Computed values

Zr4ON (P-3m1)
functional: r²SCAN
volumetric mass density: 6.73 g cm⁻³
decomposition energy (negative if stable): 53 meV per atom
crystal binding energy relative to isolated atoms: 6.70 eV atom⁻¹
N(E_F): 0.50 per eV per atom

AlMoO3 (C2/c)
functional: r²SCAN+U
net magnetic moment μ: 0.0 μB per atom

AgMg2InTe4 (I-42m)
functional: r²SCAN+rVV10
net magnetic moment μ: 0.0 μB per atom

AuCrS2 (R-3m)
functional: r²SCAN
formation energy from the elements: -0.8 eV atom⁻¹

Ruddlesden–Popper Ba3Sn2O7, gap: own
functional: r²SCAN, with independent particles
highest principal refractive index n_max (λ → ∞): 2.06
Wemple–DiDomenico oscillator energy: 7.7 eV

scandium monoselenide (P63/mmc)
functional: r²SCAN+rVV10
computed E_gap: 0.0 eV

witherite (barium carbonate), temperature: 300
functional: Boltzmann equation in the hybrid HSE06
average κ_L at room temperature (HSE06, BTE): 2.05 W m-1 K-1
min. principal κ_L (300 K, BTE, HSE06): 1.97 W m-1 K-1
highest-to-lowest directional ratio of lattice thermal conductivity κ_l at room temperature obtained by solving the BTE with HSE06: 1.06
average phonon linewidth-to-frequency ratio at room temperature from the Boltzmann transport equation with HSE06: 5.36 %
ratio of coherences' conductivity κ_C to total lattice thermal conductivity at room temperature (Boltzmann equation, HSE06): 10.41 %
experiment: thermal conductivity = 2.3 W/(m K) (polycrystal, 99% dense, 308 K, steady state)

InGaO3 II
functional: full matrix elements in PBEsol, on HSE06's bands
electron mobility calculated with full electron–phonon matrix elements: 360 cm² V⁻¹ s⁻¹

InSnSb (P3m1)
functional: r²SCAN+rVV10
volumetric mass density: 6.81 g cm⁻³
decomposition energy (negative if stable): 109 meV per atom
crystal binding energy relative to isolated atoms: 2.97 eV atom⁻¹
N(E_F): 0.35 per eV per atom

Mo2O3 (R-3c)
functional: r²SCANh
formation energy from the elements: -1.9 eV atom⁻¹

Ca2Hf3O8 (C2/m)
functional: PBE0
formation energy from the elements: -3.5 eV atom⁻¹

LaTeCl (Pnma)
functional: HSE06
HSE06 maximum zone-center phonon frequency without the non-analytical term correction: 197 cm-1
Raman scattering efficiency of the strongest peak above 50 cm⁻¹ (HSE06): 348.2 10⁻⁹ per cm and steradian
total Raman dS/dΩ (HSE06, non-LO modes with ω > 50 cm⁻¹): 1555.5 10⁻⁹ per cm and steradian
fraction of the total integrated Raman intensity in the strongest peak (HSE06): 22 %

HfTaC2 (R-3m)
functional: r²SCAN
spin polarization of the current (negative for minority spin): 0.00 %
minimum directional plasma frequency: 6.31 eV
highest Drude plasma frequency along any direction: 6.66 eV
resistivity–MFP product: 10.2 10⁻¹⁶ Ω m²
ρ × λ (best axis): 9.5 10⁻¹⁶ Ω m²
resistivity–mean free path product along the least favorable axis: 10.6 10⁻¹⁶ Ω m²

Bi3InSe6 (R3m)
functional: derived from AMSET without the carriers' screening of phonons (r²SCAN's bands fitted to HSE06's, with spin-orbit coupling), and from the phonons' Boltzmann equation (r²SCAN+rVV10)
ZT_max (p-type, T = 600 K, κ_ph scaled from 300 K): 0.17

NbBr2Cl2 (Immm)
functional: r²SCAN+rVV10
net magnetic moment μ: 0.0 μB per atom

Lu4Hf3O12 (P-1)
functional: r²SCAN
volumetric mass density: 9.94 g cm⁻³
decomposition energy (negative if stable): -15 meV per atom
crystal binding energy relative to isolated atoms: 7.56 eV atom⁻¹